Simulation summary

Within r²SCAN, La₃ZrZn₄ [P4/mmm] is found to have a largest magnetic moment from the spin density integrated over an atomic sphere of 0.23 Bohr magnetons.
Mn5Ga2B2 [Cmce] was studied in r²SCAN, where its largest magnetic moment from the spin density integrated over an atomic sphere equals 2.79 Bohr magnetons and its stabilization energy of the best altermagnetic state over the best competing magnetic state equals -71 meV per magnetic atom.
Within r²SCAN, K₂RuCl₄F₂ [C2/m] is found to have a largest magnetic moment from the spin density integrated over an atomic sphere of 1.13 Bohr magnetons.
Within r²SCAN, NbCoCuAl [F4̄3m] is found to have a largest magnetic moment from the spin density integrated over an atomic sphere of 1.01 Bohr magnetons.
Within r²SCAN, V₄O₅(AsO₄)₂ [P1] is found to have a largest magnetic moment from the spin density integrated over an atomic sphere of 0.82 Bohr magnetons.
Ba₃Tc₂O₇ [I4/mmm] was studied in r²SCAN, where its largest magnetic moment from the spin density integrated over an atomic sphere equals 1.52 Bohr magnetons.
Experiment gives U2RhIn8 (P4/mmm) an ordered moment of 1.7 μB (single crystal, for U, single-crystal neutron diffraction). U₂RhIn₈ [P4/mmm] was studied in r²SCAN, where its largest magnetic moment from the spin density integrated over an atomic sphere equals 2.61 Bohr magnetons.
Within r2SCAN+U, Fe₂P₂O₇·2H₂O [P2₁/c] is found to have a largest magnetic moment from the spin density integrated over an atomic sphere of 3.47 Bohr magnetons and a stabilization energy of the best altermagnetic state over the best competing magnetic state of -2.4 meV per magnetic atom.
Within r²SCAN, NbVS₂ [Pnma] is found to have a largest magnetic moment from the spin density integrated over an atomic sphere of 1.34 Bohr magnetons.
Within r²SCAN, V₆NiIr₅ [P2/m] is found to have a largest magnetic moment from the spin density integrated over an atomic sphere of 0.78 Bohr magnetons.
K₂Cu₃Zn(PO₄)₃F [P2₁/m] was studied in r2SCAN+U, where its largest magnetic moment from the spin density integrated over an atomic sphere equals 0.74 Bohr magnetons, its average spin splitting within 1 eV below the valence band maximum equals 0.010 eV, its mean spin splitting ⟨ΔEs⟩ of the empty bands (lowest 1 eV) equals 0.008 eV and its stabilization energy of the best altermagnetic state over the best competing magnetic state equals 0.0 meV per magnetic atom.
Within r2SCAN+U, La₄FeO₈ [Cmmm] is found to have a largest magnetic moment from the spin density integrated over an atomic sphere of 3.11 Bohr magnetons.